Computed values

Task: estimate the PBEsol result for LaAuSb₂ (space group P4/nmm, tetragonal) (remark: doubtful).
Answer: average DOS within approximately ±0.2 eV of the Fermi level 0.302 states/eV per atom

Q: What does RS-DDH give for ordered Ga₀.₂₅Al₀.₇₅N (space group R3m, rhombohedral) (biaxial ε∥ = -2%, (0001) plane)?
A: The calculated band gap is 4.6 eV.
Experimentally, Ga0.25Al0.75N (alloy, wurtzite, P63mc) has a band gap of 5.25 eV (film, 300 K, deep-UV photoluminescence).

Q: What does PET-MAD-S 1.6 (machine-learned potential) give for ordered In₀.₅Al₀.₂₅Ga₀.₂₅S (space group I-42m, tetragonal)?
A: The minimum optical phonon frequency ω_min at the Γ point (imaginary modes negative) is 17.43 cm^-1.

Task: estimate the r²SCAN result for Nb2Ru (space group P-3m1) (at 8 GPa).
Answer: minimum optical phonon frequency ω_min at the Γ point (imaginary modes negative) 179.0 cm^-1

Task: estimate the PBEsol result for Zr₃PtCu₂Zn₃ (space group P-62m, hexagonal).
Answer: compression modulus 131 GPa

Q: What does HSE12s give for TiVC (space group I-42d, tetragonal)?
A: The calculated band gap is 0.0 eV.

Q: What does PBEsol give for Al2PBi (space group I-42d)?
A: The stiffness matrix element C33 is 89.44 GPa, the stiffness matrix element C44 is 43.51 GPa, the polycrystalline Poisson's ratio ν (Hill average) is 0.276, the isotropic aggregate VP is 4.688 km/s, the transverse elastic wave velocity in the polycrystal is 2.606 km/s and the θD from the mean sound velocity is 294.0 K.

Task: estimate the LDA result for Au₂In₃Sb (space group P-4m2, tetragonal).
Answer: V/N 23 Å^3/atom

Task: estimate the PBEsol result for ordered LuIn₁.₅Ga₁.₅N₄ (space group P3m1, trigonal) (remark: doubtful).
Answer: εs 13

Q: What does mBEEF give for OsHBr₆ (space group C2/m, monoclinic)?
A: The maximum spin magnetic moment on a single atom is 1.804 μ_B.

Task: estimate the MACE-MPA-0 (machine-learned potential) result for Si₂SeS₂ (space group Cc, monoclinic) (remark: without LO-TO splitting).
Answer: highest-frequency Γ mode without LO–TO splitting 507 cm^-1

Task: estimate the PBEsol result for TiAgZnAl (space group Pmmm, orthorhombic) (remark: without LO-TO splitting).
Answer: highest-frequency Γ mode without LO–TO splitting 331 cm^-1

Task: estimate the HSE03 result for Y₃GaSe₂ (space group Immm, orthorhombic) (under biaxial strain of +2% in the (001) plane, other dimensions fixed).
Answer: average DOS within approximately ±0.2 eV of the Fermi level 0.182 states/eV per atom, total energy per atom referenced to zero strain 9.734 meV per atom and mean in-plane stress σ∥ (positive = tensile) 3.050 GPa

Q: What does PBEsol give for W₃Te₄ (space group P6₃/m, hexagonal)?
A: The minimum optical phonon frequency ω_min at the Γ point (imaginary modes negative) is 52.89 cm^-1.

Q: What does TM give for TiVCo₂Sb₂ (space group P-4m2, tetragonal)?
A: The average DOS within approximately ±0.2 eV of the Fermi level is 0.639 states/eV per atom, the near-EF spin polarization is 85.92 % and the maximum spin magnetic moment on a single atom is 1.119 μ_B.

Task: estimate the revPBE0+SOC result for ordered LiTa₀.₅Nb₀.₅O₃ (space group Amm2, orthorhombic).
Answer: calculated smallest direct gap 5.898 eV